First-principles data

Crystal	Space group	Case	Theory	Remark	Volume [Å³/atom]	experiment
Sn4S7Se	Cm, no. 8	under uniaxial strain of -1% in the [001] direction	DFT (LDA)	-	21.8	-
HfWMo2N4	P2/m, no. 10	at 4 GPa	DFT-PBE	-	10.4	-
Pb3Sn2ZnTe6	P4mm, no. 99	-	DFT (r2SCAN)	-	32.5	-
HfZrVN3	P-3m1	P-3m1 order with 33% unlike pairs	DFT-PBE	-	10.9	-
rocksalt InN	Fm-3m, no. 225	-	DFT (LDA)	-	12.5	InN (P63mc): volume 15.39 Å³/atom (diffraction)
SiGe	P63/mmc, no. 194	-	PW91	-	18.8	-
ZnO	P4/mmm, no. 123	-	rev-vdW-DF2	-	14.4	ZnO (P63mc): volume 11.90 Å³/atom (298 K, diffraction)
GeSnO4	P63mc, no. 186	-	DFT-PBEsol	-	24.6	-
WCuAl10	R-3, no. 148	-	DFT (r2SCAN)	-	15.2	-
wurtzite CdO	-	-	DFT (r2SCAN)	-	16.5	CdO (Fm-3m): volume 12.95 Å³/atom (diffraction)
Ti3W3Al2C4	P-3m1, no. 164	biaxially strained by -0.75% in the (10-10) plane	PET-MAD-S 1.6 (machine-learned potential)	-	12.3	-
Tb3Ni3Bi4	I-43d, no. 220	-	DFT-PBE	-	22.9	-
InGaPBi	Pmm2	-	MACE-MPA-0 (machine-learned potential)	doubtful: it relaxed to a cell whose proportions differ from the given one's by over 8%	29.2	-
In2GaAlS6	P-6m2, no. 187	-	PBEsol+D3(BJ)-ATM	-	20.2	-
Zn2TiSnO6	C2/m, no. 12	-	DFT-PBE	-	12.6	-
Ca3Fe3Sb4	Fdd2, no. 43	-	DFT-PBE	-	23.9	-
Si3C2Ge	I-4m2, no. 119	under uniaxial strain of -1.6% in the [110] direction	PET-OMAD-S (machine-learned potential)	-	13.1	-
theta-TaN	P-6m2	-	rSCAN	-	10.8	volume 10.78 Å³/atom (diffraction)
Mg2SiO4	Fd-3m	-	r²SCAN+D4	-	9.3	volume 9.36 Å³/atom (diffraction)
PbSbS2Br	C2/m, no. 12	under uniaxial strain of -1% in the [100] direction	SevenNet-l3i5 (machine-learned potential)	-	29.5	-
Ba2HgFeS4	P4/mmm, no. 123	biaxially strained by -1% in the (110) plane	DFT-PBEsol	-	26.9	-
ZnSiN2	R3m, no. 160	under uniaxial strain of -2.25% in the [11-20] direction	PET-OMAD-S (machine-learned potential)	-	10.4	-
Al2PBr	R-3m, no. 166	at 0.5 GPa	DFT-PBE	-	20.5	-
HgZnSe2	P3m1, no. 156	at 4.5 GPa	Stillinger-Weber (force field)	-	23.6	-